r2SCAN+D4 gives a neutral vacancy on the zinc sublattice (site 1 of 5) in trigonal CdMg2O8Zn5 (P3m1) (supercell of 64 atoms) a net magnetic moment of the simulation cell (spin only) of 1.994 Bohr magnetons and a largest on-site spin moment of 0.480 Bohr magnetons.
LDA gives a neutral vacancy on the germanium sublattice (5-fold site) in tetragonal BaGe3Mg4 (P4/mmm) (32-atom cell, chemical potentials of the pure elements) (remark: doubtful: it includes the strain energy of another functional's geometry) an E_f of 2.05 eV.
r²SCAN predicts that monoclinic Cu2In2S5Zn (Cm) has an E_f of -0.71 eV atom⁻¹.
PET-OMat-S (machine-learned potential) predicts that BeCdSe2 (Pna21) has a bulk elastic modulus of 57 GPa.
r2SCAN+rVV10 gives the (10-10) surface of Y3NiGa3Si2 (P-62m) (11.8 Å film) a γ_surf of 1.27 J m⁻².
r2SCAN-L predicts that a neutral Pt-on-Ag antisite in PtAgCuAl3 (Pmm2) (24-atom cell, from the pure elements) (remark: doubtful: it includes the strain energy of another functional's geometry) has an E_f of -1.00 eV.
HISS predicts that rhombohedral Ag5Al3 (R3m) has a D(E) averaged from about 0.2 eV below to about 0.2 eV above E_F of 0.279 states/eV per atom.
GGA-PBEsol predicts that Fe substituting for Ge (5-fold site) in Ru2Ge3 (P-4c2) (1 in 24) has a net magnetic moment of the simulation cell (spin only) of 4.076 Bohr magnetons and a largest on-site spin moment of 3.121 Bohr magnetons.
MACE-MPA-0 (machine-learned potential) predicts that Hf4Ta3NbN4 (I4mm) has a bulk elastic modulus of 257 GPa.
PET-OMat-S (machine-learned potential) gives tetragonal CrTi2Zn (P4/mmm) an elastic tensor component C44 of 23.18 GPa, a ν_VRH of 0.374, a longitudinal acoustic velocity (polycrystalline average) of 5.267 km s⁻¹, an aggregate shear-wave velocity V_S of 2.366 km s⁻¹ and a Debye temperature from elastic constants of 322.9 K.
LC-ωPBE gives NaMgIrH6 (F-43m) a computed largest gap near E_F of 9.844 eV and a computed energy separation between the highest filled and lowest empty states of 9.844 eV.
r²SCAN gives antimony replacing copper in orthorhombic Cu2S3Si (Cmc2_1) (substituted fraction x = 1/12) a computed largest gap near E_F of 0.629 eV and a computed energy separation between the highest filled and lowest empty states of 0.629 eV. Experiment gives undoped Cu2S3Si (Cc) a band gap of 2.56 eV (powder).